Simulation summary

crystal  symmetry  theory  result  measured
Cs$_{2}$SO$_{4}$  Pnma  r2SCAN+D4  volume 20 Å³ per atom  volume 20.13 Å³/atom (diffraction)
cubic Laves phase LaAl2  Fd-3m  PBE0  isotropic shear modulus 48.0 GPa; isotropic Young's modulus 117 GPa; Poisson's ratio (polycrystalline average) 0.223; elastic stiffness constant C$_{11}$ 152 GPa; elastic stiffness constant C$_{12}$ 30.0 GPa; elastic stiffness constant C$_{13}$ 30.0 GPa  C11 144 GPa